Calculated properties

MoRh4Pt4 (I4/mmm) was studied in r2SCAN, where its calculated bandgap equals 0.00 eV.

Within r2SCAN, ScV2Al20 (Fd-3m) (remark: metallic, and in good metals electrons carry most of the heat) is found to have a bulk-to-shear modulus ratio of 1.69, a longitudinal wave velocity of 7.69 km s⁻¹, a transverse speed of sound of 4.42 km s⁻¹, an average acoustic velocity of 4.91 km s⁻¹, a Debye temperature of 581 K and a κL,min of 1.5 W/(m K). Measurements on ScV2Al20 (Fd-3m) find a Debye temperature of 536 K (CeCr2Al20-type cubic, ceramic, calorimetric, heat capacity).

LaPd4As3 (P4/mmm, no. 123) was studied in r2SCAN, where its energy width ΔE of the hyperbolic window equals 0.00 eV and its average interband dielectric loss factor ε″ over the 800–2500 nm band equals 24.

Within r2SCAN, ScAu4In (Cmmm, no. 65) is found to have a density of states at the Fermi level with spin-orbit coupling of 0.35 per eV per atom.